Formula	Symmetry	Functional	Remark	Result	lab value
CaAl(HPO4)(PO4)·2H2O	P21	HSE06 hybrid DFT	-	calculated direct band gap 7.15 eV	-
silver zinc indium telluride AgZn2InTe4	I-4	HSE06 hybrid DFT	-	calculated direct band gap 1.29 eV; calculated band gap in the presence of spin-orbit coupling 1.01 eV	-
InGaN2	Pna21	HSE06 hybrid DFT	-	calculated direct band gap 1.76 eV; calculated band gap in the presence of spin-orbit coupling 1.76 eV	In0.5Ga0.5N (alloy, wurtzite, P63mc): band gap 1.75 eV (film, 295 K, optical absorption)
indium niobium oxide InNb3O9	P2_1	HSE06 hybrid DFT	-	calculated direct band gap 4.38 eV; calculated band gap in the presence of spin-orbit coupling 4.25 eV	-
chalcopyrite silver gallium telluride	-	HSE06 hybrid DFT	-	calculated direct band gap 1.23 eV	band gap 1.32 eV (chalcopyrite, direct)
silver cadmium indium selenide AgCdInSe3	Cm	HSE06 hybrid DFT	-	calculated direct band gap 0.74 eV	-
magnesium indium tin oxide MgIn14SnO24	P-1	HSE06 hybrid DFT	-	calculated direct band gap 2.70 eV; calculated band gap in the presence of spin-orbit coupling 2.67 eV	-
orthorhombic terbium cobaltite	-	r2SCANh	4f levels left out	calculated direct band gap 2.44 eV	-